DFT results

InAl2P3 (P3m1), neutral In-on-P antisite (next to 3 Al and 1 In), 24-atom cell by PBE → average outward movement of the atoms coordinating the defect site 0.210 angstrom, maximum host-atom displacement 0.218 angstrom
PbSnI4 (R-3m) by PBE+D3(BJ) → ΔE$_{f}$ -0.88 eV/atom
ordered Hf$_{0.5}$Zr$_{0.5}$O$_{2}$ (I4$_{1}$/a, #88), (110) surface, 7.2 Å thick film by LDA (remark: doubtful: it includes the strain energy of another functional's geometry) → surface energy σ 1.41 J/m2
W$_{2}$MoTa$_{3}$N$_{6}$ (P3, #143) by PET-OMat-S (machine-learned potential) → polycrystalline shear modulus in the Voigt-Reuss-Hill approximation 135.2 GPa, Young's modulus E in the Hill approximation 357.8 GPa, highest Γ-point phonon frequency of the simulation cell 665.2 cm⁻¹, alloy formation enthalpy from the P-6 parent compounds TaMoN$_{2}$ and TaWN$_{2}$ -0.237 meV/atom
SnGeO4 (Cmmm), (010) surface, 6.6 Å film by PBE → CBM depth below vacuum 6.62 eV
Al$_{4}$CdZnO$_{8}$ (F-43m, #216) by PBEsol → bulk modulus B$_{0}$ 193 GPa
w-indium nitride by PBEsol → atomic volume 15.5 Å3/atom; vs measured: volume 15.39 Å³/atom (diffraction)
BiSbI$_{6}$, isolated sheet by HSEsol → ionization potential 6.91 eV
Pt5Au3 (I4/mmm), Ag substituting for Au (next to 4 Au and 8 Pt), 1 in 12 by RPBE (remark: doubtful: it includes the strain energy of another functional's geometry) → ΔE$_{sub}$ -0.22 eV
WNbS2Se2 (P3m1), Bi substituting for Se (next to 3 Nb), 25% Bi by GFN1-xTB (tight binding) → electronic density of states near the Fermi level (within about 0.4 eV) 0.582 states/eV per atom
Al$_{5}$GaP$_{6}$ (Pm, #6), neutral P monovacancy (site 6 of 6), 24-atom supercell, elemental reference states by PBE+D3(BJ) (remark: doubtful: it includes the strain energy of another functional's geometry) → ΔE$_{f}$ 4.16 eV
AuPd (P4/nmm, #129) by PBE → lattice parameter a 2.870 angstrom, c-axis length 8.061 angstrom, density ρ 15.17 g/cc, average distance from each atom to its closest neighbor 2.819 angstrom, smallest interatomic separation 2.785 angstrom
nickel ditelluride (NiTe$_{2}$) (C2/m, #12), Co substitutional on Ni, -0.75% (10-10) epitaxial strain, dopant fraction 1/8 by LDA (remark: doubtful: it includes the strain energy of another functional's geometry) → ΔE$_{sub}$ 0.01 eV
ordered Zr$_{0.5}$Ti$_{0.5}$Si$_{2}$ (F222, #22), neutral Zr monovacancy, 36-atom host supercell by r2SCAN → electronic density of states near the Fermi level (within about 0.4 eV) 0.392 states/eV per atom
Cd$_{3}$SSe$_{2}$ (P-3m1, #164) by PBEsol (remark: doubtful: the average over energy may be far from the value at the Fermi level itself, and can even change the other way) → electronic density of states near the Fermi level (within about 0.4 eV) 0.265 states/eV per atom
palladium ditelluride (PdTe$_{2}$) (Pa-3, #205), (111) surface, 11.4 Å thick film by PET-OMAD-S (machine-learned potential) → surface energy σ 0.56 J/m2
ordered Sn$_{0.25}$Si$_{0.25}$Ge$_{0.5}$ (Pmn2$_{1}$, #31), neutral Ge-on-Si antisite, 32-atom supercell, elemental reference states by r2SCAN → ΔE$_{f}$ -0.06 eV
VPBr (P6$_{3}$mc, #186), isolated sheet, 2 layers thick by LDA (remark: doubtful) → WF 5.35 eV
SnCuO$_{2}$ (P4mm, #99), isolated sheet, 1L nanosheet by PBE+D3(BJ) → ΔE$_{f}$ -0.74 eV/atom
Cu2AlGaSe4 (I-4), Bi substituting for Se, 1 in 16 by r2SCAN (remark: doubtful: it includes the strain energy of another functional's geometry) → ΔE$_{sub}$ 2.50 eV
brucite (MgH$_{2}$O$_{2}$), isolated sheet, 1L nanosheet by rev-vdW-DF2 → ΔE$_{f}$ -1.81 eV/atom
scandium oxide (Sc$_{2}$O$_{3}$) (C2/m, #12), (100) surface, 22.5 Å thick film by r2SCAN → CBM depth below vacuum 2.52 eV
SnZnHgSe$_{2}$S$_{2}$ (C2, #5) by PBEsol → reciprocal of the direction-averaged inverse hole effective mass 0.253 mₑ, alloy formation enthalpy from the I-4 parent compounds HgZnSnS$_{4}$ and HgZnSnSe$_{4}$ 1.065 meV/atom
matlockite-type BaFBr (P4/nmm), neutral Ba vacancy, 24-atom cell by PBEsol → average outward movement of the atoms coordinating the defect site 0.255 angstrom, maximum host-atom displacement 0.256 angstrom
strontium nitride fluoride (Sr$_{2}$NF) (R-3m, #166) by HSE06 → calculated lowest direct band-gap energy E$_{dir}$ 2.600 eV
RuZrN$_{2}$ (R-3m, #166), (11-20) surface, 6.6 Å thick film by MACE-MPA-0 (machine-learned potential) → surface energy σ 1.46 J/m2
ScInGe2O7 (C2) by PBE → density ρ 4.780 g/cc, average distance from each atom to its closest neighbor 1.833 angstrom, lattice parameter a 6.723 angstrom, b-axis length 8.876 angstrom, c-axis length 4.982 angstrom, lattice angle β of the conventional cell 102.9 degrees
hexagonal magnesium diboride, (11-20) surface, 6.1 Å thick film by LDA → average distance from each atom to its closest neighbor 1.880 angstrom, slab thickness between the outermost nuclei 4.755 angstrom, smallest interatomic separation 1.570 angstrom
HfSSe (P-3m1, #164) by PBE → calculated widest DOS gap near the Fermi level E$_{F}$ 0.204 eV, calculated electronic gap between occupied and empty levels 0.204 eV
Ni4GeSi3 (R3) by AM05 → electronic density of states near the Fermi level (within about 0.4 eV) 0.382 states/eV per atom
Cu$_{5}$Zr (F-43m, #216), Hf substitutional on Zr, substitution level 1/4 by PBEsol → electronic density of states near the Fermi level (within about 0.4 eV) 0.456 states/eV per atom
Al$_{3}$BN$_{4}$, isolated sheet by LDA → average distance from each atom to its closest neighbor 1.610 angstrom, thickness excluding van der Waals radii 0.000 angstrom, lattice parameter a 5.903 angstrom, mean interatomic distance between boron and its 3 nearest neighbouring atoms 1.506 angstrom, mean interatomic distance between aluminum and its 3 nearest neighbouring atoms 1.776 angstrom